| Crystal | Space group | System | Method | Remark | Result | experiment |
|---|---|---|---|---|---|---|
| zinc-blende BeSe | F-43m | - | DFT-PBEsol | - | Poisson's ratio (Voigt–Reuss–Hill average) 0.224; longitudinal acoustic velocity (polycrystalline average) 5.916 km s⁻¹; polycrystalline transverse sound velocity 3.527 km s⁻¹; elastic Debye temperature θ_D 452.6 K | - |
| SnCuPF | P4/mmm | - | PET-MAD-S 1.6 (machine-learned potential) | without LO-TO splitting | highest optical phonon frequency at Γ 398 cm^-1 | - |
| InGaSe2 | - | 2D sheet, on the lattice of InGaS2 | DFT-PBE | - | mean NN distance 2.548 Å; z_max − z_min of the atomic positions 5.291 Å; average distance from the Se site to its 3 nearest neighbors 2.548 Å | - |
| NbReS2Te2 | P-6m2 | at 3 GPa | PBE+D3(BJ) | - | lattice parameter a 3.327 Å; c 12.49 Å; ρ 8.304 g/cm^3; mean NN distance 2.584 Å; shortest Re nearest-neighbour distance 2.400 Å; first-shell Re bond distance (max.) 2.400 Å | - |
| chromite (FeCr2O4) | - | +2% biaxial strain in the (001) plane | DFT-PBEsol | - | magnetization M 0.3 μB per atom | unstrained FeCr2O4 (spinel, Fd-3m): saturation moment per atom 0.11 μB |
| Sn3Sb2 | Pn-3m | - | DFT-PBE | - | theoretical band gap 0.0 eV | Sn3Sb2 (phase not stated): band gap 0 eV (a metal, no gap) |
| K2AuYCl6 | Fm-3m | - | LAK | doubtful: it includes the strain energy of another functional's geometry | formation energy per atom -2.0 eV per atom | - |
| AlCu | P6_3/mmc | - | PET-OMat-S (machine-learned potential) | - | formation energy per atom -0.1 eV per atom | AlCu (C2/m): formation enthalpy -9.5 kcal/mol (298 K) |
| rutile SnO2 | - | - | r2SCAN0 | - | theoretical band gap 3.4 eV | band gap 3.5 eV (rutile) |
| Mg | Fm-3m | - | DFT-r2SCAN | - | DOS within ~0.2 eV of E_F 0.426 states/eV per atom; E − E(R-3m) 16.55 meV per atom | - |
| Sr5Mn14B6C4 | Fmmm | - | DFT-PBE | - | largest on-site spin moment 2.140 μB | - |
| tetragonal perovskite BaTiO3 | - | +2% uniaxial strain along [100] | SevenNet-l3i5 (machine-learned potential) | without LO-TO splitting | highest optical phonon frequency at Γ 549 cm^-1 | unstrained BaTiO3 (tetragonal perovskite, P4mm): highest zone-centre phonon 520 cm⁻¹ (powder, 300 K, Raman spectroscopy) |
| Y2MgSe4 | P3m1 | at 1.5 GPa | DFT-HSE06 | - | theoretical minimum direct energy gap 1.430 eV | - |
| NbMo3N4 | P-6m2 | P-6m2 order with 12% unlike pairs | DFT-PBEsol | doubtful: it includes the strain energy of another functional's geometry | formation energy per atom -0.8 eV per atom | - |
| TaOsHgZn | P4mm | at 8 GPa | DFT-PBEsol | - | lattice parameter a 3.227 Å; c 6.019 Å; ρ 16.88 g/cm^3; mean NN distance 2.593 Å; average distance from the Ta site to its 9 nearest neighbors 2.759 Å | - |
| ZrSSe | P3m1 | - | optB88-vdW | - | mean atomic volume 24 Å³ per atom | - |
| PtSeTe | P3m1 | - | PBE+D3(BJ) | - | elastic Debye temperature θ_D 238.8 K | - |
| TiCu | P-6m2 | - | DFT (LDA) | - | DOS within ~0.2 eV of E_F 1.175 states/eV per atom; mean carrier speed at the Fermi energy 2.709 10⁵ m/s | - |
| GaB3N2As2 | Pmm2 | - | rev-vdW-DF2 | - | lattice parameter a 3.172 Å; b lattice parameter 6.385 Å; c 5.514 Å; ρ 4.164 g/cm^3; mean NN distance 1.639 Å; shortest Ga nearest-neighbour distance 1.811 Å | - |
| PtWO4 | P2/c | on the lattice of NiWO4 | DFT-PBE | - | DOS within ~0.4 eV of E_F 0.374 states/eV per atom | - |
| InGa3Se3S | P3m1 | +3% uniaxial strain along [1-100] | vdW-DF2 | - | mean atomic volume 29 Å³ per atom | - |
| Ga2AlN3 | P3m1 | at 9 GPa | PET-OMat-S (machine-learned potential) | - | mean atomic volume 11 Å³ per atom | - |
| GeSb2S4 | R3m | -0.8% biaxial strain in the (0001) plane | DFT (LDA) | - | strain energy 1.011 meV per atom; mean in-plane stress σ_∥ (positive = tensile) -0.949 GPa | - |
| MnAuNiIn | P-43m | - | PET-OMat-S (machine-learned potential) | - | Voigt–Reuss–Hill shear modulus 17.59 GPa; isotropic Young's modulus in the Voigt–Reuss–Hill (VRH) scheme 50.04 GPa; largest normal-mode wavenumber at the simulation cell's Brillouin-zone center 233.2 cm^-1; configurational energy (F-43m ordering taken as zero) 2.450 meV per atom | - |